* Hf2Si (space group I4/mcm): PET-OMAD thermal pressure coefficient at 300 K from a machine-learning potential 3.74 MPa/K
* ZrSeS (space group P3m1, #156): r²SCAN+rVV10 average volume per atom 24.2 Å^3/atom
* In2BaPo4 (space group I-4, #82): HSE theoretical Eg 0.83 eV
* PdTi3O (space group Pm-3m, #221): r²SCAN+rVV10 ρ_calc 6.55 g/cm^3, E_hull (compound itself excluded from the hull) 37 meV atom⁻¹, cohesive energy (E_coh) 5.83 eV atom⁻¹, D(EF) 0.75 per eV per atom
* CuCsF4 (space group I4/mcm, #140): r²SCAN+rVV10 min. optical phonon freq. -61 1/cm, maximum phonon frequency ω_max at Γ (with NAC) 716 1/cm
* CaRb2H4 (space group I4/mmm, #139): r²SCAN+rVV10 ρ_calc 2.45 g/cm^3, E_hull (compound itself excluded from the hull) 7 meV atom⁻¹, cohesive energy (E_coh) 2.34 eV atom⁻¹
* silver orthovanadate (Ag3VO4) (space group P-43n, #218): HSE theoretical direct band gap 2.30 eV
* zinc tin diarsenide (ZnSnAs2) (space group P-4m2, #115): r²SCAN average volume per atom 25.2 Å^3/atom; vs experiment: ZnSnAs2 (I-42d): volume = 25.04 Å³/atom (diffraction)